Calculated properties

Mn3CP (space group Cmcm)
functional: r2SCAN+rVV10
net magnetization: 0.00 μB per atom

FeCr3O6 (space group R3)
functional: r2SCAN+U
modulus of elasticity in shear: 115 GPa
E: 295 GPa

LiZnTiRuO6 (space group R3)
functional: r2SCAN+U
density ρ: 5.22 g/cc
E_hull (compound itself excluded from the hull): 46 meV atom⁻¹

Ti6CuGa (space group Pm-3)
functional: r2SCAN meta-GGA
remark: the magnetic order is undecided
net magnetization: 0.07 μB per atom

ScTa6Ge (space group P4/nmm)
functional: r2SCAN meta-GGA
remark: the magnetic order is undecided
net magnetization: 0.00 μB per atom

HfTi2S6 (space group P-31m)
functional: rev-vdW-DF2
net magnetization: 0.00 μB per atom

rhombohedral aluminum carbide
functional: the RPA on formation and cohesion (on r2SCAN's orbitals)
RPA energy of formation ΔE_f: -0.30 eV/atom
RPA cohesive energy: 5.19 eV/atom
experimental value: formation enthalpy -207 kJ/mol (at 298 K, by solution calorimetry)

GaCrGeS5 (space group P3m1)
functional: r2SCAN+rVV10
density ρ: 3.96 g/cc
E_hull (compound itself excluded from the hull): 183 meV atom⁻¹
cohesive energy: 3.84 eV/atom
N(E_F): 0.38 per eV per atom

Sc4Mn2CH (space group Fd-3m), spin polarization neglected
functional: r2SCAN meta-GGA
formation energy: 0.15 eV/atom

iron(II) molybdate (space group P21212)
functional: r2SCAN+U
formation energy: -1.83 eV/atom
experimental value: FeMoO4 (phase not stated): formation enthalpy -257.5 kcal/mol (298 K)

Y2MoN4 (space group P21)
functional: r2SCAN meta-GGA
net magnetization: 0.00 μB per atom

MgSnAsP (space group I212121), light: sun, lifetime: 1, gap: HSE06, bands: semilocal
functional: HSE06, with r2SCAN's spin-orbit correction
computed bandgap of the PV cell absorber: 1.68 eV

Ga5As4P (space group P63/mmc)
functional: r2SCAN+rVV10
computed VBM–CBM gap: 0.00 eV
experimental value: GaP0.2As0.8 (alloy, F-43m): band gap 1.67 eV (polycrystal, 1e+17 carriers per cm³, 300 K, direct, electroreflectance)

HfNbNi2 (space group P4/mmm)
functional: r2SCAN meta-GGA
V/N: 15.1 Å³ per atom

Mn2Fe4O9 (space group C2/c)
functional: r2SCAN+U
largest site-resolved magnetic moment: 3.87 μB
magnetic polarization J: 0.00 T
FM stabilisation energy against the most favourable competing order: -185 meV per magnetic atom

ramsdellite MnO2 (space group Pnma)
functional: r2SCAN+U
density ρ: 4.83 g/cc
experimental value: density 4.83 g/cm³ (ramsdellite, measured specific gravity)